DFT results

Formula & Symmetry & Case & Theory & Remark & Result & experimental value \\
\hline
Ti₂SnO₆ & C222, #21 & - & PBE & - & theoretical density 2.677 g/cm³; average nearest-neighbor distance 1.832 Å; unit-cell edge length a 5.787 Å; b 10.32 Å; c-axis lattice parameter 6.448 Å; Sn-site bond length averaged over the 4 nearest neighbours 1.953 Å & - \\
titanium orthosilicate (TiSiO₄) & F4̄3m, #216 & - & r2SCAN & - & computed minimum vertical band gap 4.770 eV & - \\
Mg₃ZnO₄ & P4/mmm, #123 & -1.2% uniaxial strain along [001] & rigid-ion Morse (force field) & - & V/N 9.4 Å3/atom & - \\
Ba₃ZrSn₂O₉ & P3̄m1, #164 & - & PBEsol & - & isotropic shear modulus μ (Hill approximation) 95.55 GPa; polycrystalline Young's modulus (Hill) 238.1 GPa; second-order elastic constant C11 281.5 GPa; second-order elastic constant C12 91.58 GPa; second-order elastic constant C13 95.48 GPa & - \\
huntite-type YSc₃B₄O₁₂ & - & - & HSE06 & - & computed electronic band gap 6.66 eV & - \\
B2 nickel titanium & Pm3̄m, #221 & - & SevenNet-0 (machine-learned potential) & - & V/N 13.5 Å3/atom & TiNi (P21/m): volume 13.70 Å³/atom (diffraction) \\
HfSi6C4Ge3 & R3m & - & LDA & - & near-Fermi-level density of states (DOS, window half-width ≈ 0.4 eV) 0.261 states/eV per atom & - \\
Sn₃Si₃C₂Ge₄ & Pmm2, #25 & -1% biaxial strain in the (100) plane & r2SCAN & - & near-Fermi-level density of states (DOS, window half-width ≈ 0.4 eV) 0.102 states/eV per atom; strain energy 2.161 meV/atom; mean in-plane stress σ∥ (positive = tensile) -1.635 GPa & - \\
ZrSSe & - & ultrathin sheet, on the lattice of PtSSe & HSE06@PBE & - & IP 6.00 eV & - \\
lanthanum aluminum oxide (LaAlO₃) & I4/mcm, #140 & - & SevenNet-0 (machine-learned potential) & - & formation energy per atom -3.34 eV atom⁻¹ & LaAlO3 (perovskite, R-3c): formation enthalpy -1801.6 kJ/mol (298 K) \\
Ge3Si3N8 & R3 & - & MACE-MPA-0 (machine-learned potential) & - & formation energy per atom -0.51 eV atom⁻¹ & - \\
FeCoPtNi & Pmmm, #47 & +2% biaxial strain in the (001) plane & PBEsol & - & magnetic moment 1.43 Bohr magnetons per atom & unstrained Fe0.25Co0.25Ni0.25Pt0.25 (alloy, Fm-3m): saturation moment per atom 1.456 μB (50 K, isothermal magnetization curve) \\
spinel silicon nitride & - & at 16 GPa & PBE & doubtful & mh* (harmonic average over directions) 0.768 m_e & - \\
NbAg & P6₃/mmc, #194 & on the lattice of NbCu & PBEsol & doubtful & near-Fermi-level density of states (DOS, window half-width ≈ 0.2 eV) 0.565 states/eV per atom & - \\
MoSn3S8 & R-3m & +1.2% biaxial strain in the (0001) plane & PBE & - & V/N 24.4 Å3/atom & - \\
α-germanium monotelluride & R3m, #160 & - & PBE & - & computed minimum vertical band gap 0.717 eV & - \\
Zr₄CN₃ & Cmmm, #65 & +1% uniaxial strain along [001] & LDA & - & computed electronic band gap 0.00 eV & - \\
gallium tantalate (GaTaO₄) & Cmc2₁, #36 & +2% biaxial strain in the (010) plane, other dimensions held & PBE & - & strain energy 7.562 meV/atom; mean in-plane stress σ∥ (positive = tensile) 4.848 GPa & - \\
In2AlSb3 & I-4m2 & -0.5% biaxial strain in the (001) plane & r2SCAN & - & strain energy 0.354 meV/atom; mean in-plane stress σ∥ (positive = tensile) -0.348 GPa & - \\
indium monoselenide (InSe) & - & ultrathin sheet, +1% biaxial strain in its plane & GLLB-SC & - & effective mass of electrons 0.20 m_e & - \\
CdZn5O6 & Cm & - & HSE06@PBE & - & computed electronic band gap 2.04 eV & - \\
Fe2Co3Pt3 & Fmmm & - & LDA & - & near-Fermi-level density of states (DOS, window half-width ≈ 0.2 eV) 0.928 states/eV per atom; near-EF spin polarization -43.31 %; largest atomic spin magnetic moment 2.736 μ_B & - \\
CsBaBr3 & Pnma & on the lattice of CsPbBr3 & LAK & - & mh* (harmonic average over directions) 2.796 m_e & - \\
gamma-C2S & - & -1% biaxial strain in the (100) plane & PET-OMat-S (machine-learned potential) & - & strain energy 1.377 meV/atom; mean in-plane stress σ∥ (positive = tensile) -1.609 GPa & - \\